crystal	symmetry	system	theory	remark	result	observed
α-Th	-	input structure in space group I4/mmm	LDA	doubtful	energy relative to fcc -19.11 meV per atom	-
TaTi2RuSi4	Pmmm, orthorhombic	-	PBEsol	-	density of states within about 0.2 eV of the Fermi energy 0.679 states/eV per atom	-
Pb2ScNbO6	Pmm2, orthorhombic	-	HSE06	-	theoretical lowest direct bandgap 3.418 eV	Pb2ScNbO6 (alloy, Pm-3m): band gap = 3.2 eV (optical absorption edge)
MoFeGa	I4mm, tetragonal	+2.4% uniaxial strain parallel to [001]	SevenNet-0 (machine-learned potential)	doubtful: it relaxed to a cell whose proportions differ from the given one's by over 8%	energy relative to the unstrained structure 1.741 meV per atom; axial stress under uniaxial loading (tensile positive) 1.731 GPa	-
MgGeO2	P4/nmm, tetragonal	-	rev-vdW-DF2	-	density ρ 3.469 g cm⁻³; average nearest-neighbour interatomic distance 2.053 Å; lattice parameter a 3.882 Å; lattice constant c 8.190 Å; average of the 4 shortest interatomic distances from the Ge site 2.155 Å	-
W2Se3Te	-	sheet, +0.8% biaxial strain in its plane	PBE	-	average nearest-neighbour interatomic distance 2.582 Å; vertical distance between the top and bottom atoms 3.546 Å; minimum first-shell distance around W 2.546 Å; longest center-to-vertex distance in the W coordination polyhedron 2.731 Å	-
In2AlAs2Sb	I-4m2	-	HSE06	-	theoretical band gap 0.57 eV	-
FeIrPt2	Fm-3m, cubic	-	LDA	-	density of states within about 0.2 eV of the Fermi energy 1.260 states/eV per atom; mean carrier speed at the Fermi energy 2.879 10⁵ m/s; electron spin polarization in an energy window around EF -9.22 %; maximum site-projected spin moment 2.848 Bohr magnetons	-
double perovskite Sr2MgWO6	I4/m, tetragonal	-	LDA	-	effective mass of electrons 1.11 m_e	-
Ge2GaSbTe5	Cm	-	rSCAN	doubtful: the gap is so narrow that the bands may be inverted	effective mass of electrons 0.15 m_e	-
InGaSSe	-	2D form, in-plane εxx = εyy = +0.5%	PBEsol	doubtful	ionization potential (IP) 6.05 eV	-
Ni3Hg2Ga	P4/mmm	-	LDA	-	theoretical band gap 0.00 eV	-
WMoSe2Te2	P3m1, trigonal	-	LDA	-	hole eff. mass (directional harmonic avg.) 1.039 m_e	-
CdCr2S4 thiospinel	-	moments aligned ferromagnetically	r2SCAN	-	mean atomic volume 19.4 Å³/atom	CdCr2S4 (Fd-3m): volume = 19.05 Å³/atom (diffraction)
Li3Mn3AgO6	P1	-	r2SCAN	-	maximum site-projected spin moment 4.410 Bohr magnetons	-
MgHgZn3Te5	R3m, rhombohedral	-	PET-MAD-S 1.6 (machine-learned potential)	-	B0 42 GPa	-
Pt5InAs	P4/mmm, tetragonal	-	PET-OMat-S (machine-learned potential)	without LO-TO splitting	highest Γ-point phonon frequency 228 cm⁻¹	-
NiCd	P-6m2, hexagonal	-	PBE	-	DOS at the Fermi level 0.751 states/eV per atom	-
SnGeSi14	P-42m	-	PBEsol	-	theoretical band gap 0.20 eV	-
Bi2Te	P-3m1, trigonal	-	LDA	doubtful	density of states within about 0.4 eV of the Fermi energy 0.503 states/eV per atom	-
Mn3Ir	P63/mmc, hexagonal	-	WC	-	density of states within about 0.2 eV of the Fermi energy 1.100 states/eV per atom	-
NaNbO3	Pna21, orthorhombic	-	r2SCAN	-	theoretical band gap 3.15 eV	NaNbO3 (Pbcm): band gap = 3.28 eV (approximate)
TaNbC2	P4/mmm, tetragonal	-0.75% uniaxial strain parallel to [110]	WC	-	lowest zone-center optical phonon frequency (negative if imaginary) 179.2 cm⁻¹	-
KTaO3	Pm-3m, cubic	-1.5% uniaxial strain parallel to [111]	PBE	doubtful	lowest zone-center optical phonon frequency (negative if imaginary) -38.78 cm⁻¹	-